DFT results

Compound, Symmetry, Case, Theory, Remark, Result, experimental value
tetragonal Ti3Ta5, No. 123, -, DFT (PBEsol), -, reflectance at 589 nm 46.23 %; refractive index at 589 nm 2.158; refractive index at 193 nm 0.955; imaginary part of the refractive index at 193 nm 2.675, -
monoclinic Nb4Mo8IrRh3, No. 8, (001)-plane biaxial strain: +3%, r2SCAN+SOC, -, DOS within ~0.4 eV of EF 1.040 states/eV per atom, -
monoclinic Rb2K2AgAuP2, No. 6, (010)-plane biaxial strain: -0.75%, WC, -, computed lowest direct bandgap 1.012 eV, -
orthorhombic copper antimony disulfide (CuSbS2), No. 62, external pressure of 3 GPa, DFT (r2SCAN), -, V/N 19.9 Å³/atom, CuSbS2 (Pnma) at ambient pressure: volume = 20.70 Å³/atom (diffraction)
orthorhombic CaB2Se4, No. 66, with the lattice vectors of CaB2S4, DFT (r2SCAN), -, compression modulus 87 GPa, -
orthorhombic Mo2As2P, No. 44, "Imm2-ordered, unlike-pair fraction 30%", optB88-vdW, doubtful: it includes the strain energy of another functional's geometry, E_form -0.25 eV per atom, -
cubic La6Al2NO, No. 225, (110)-plane biaxial strain: -2%, DFT (PBEsol), -, E_strain 9.175 meV atom⁻¹; ⟨σ∥⟩ (tension positive) -2.922 GPa, -
orthorhombic zinc metasilicate (ZnSiO3), No. 63, -, hybrid DFT (HSE06), -, computed lowest direct bandgap 5.162 eV; median ħω of optical transitions 13.88 eV, -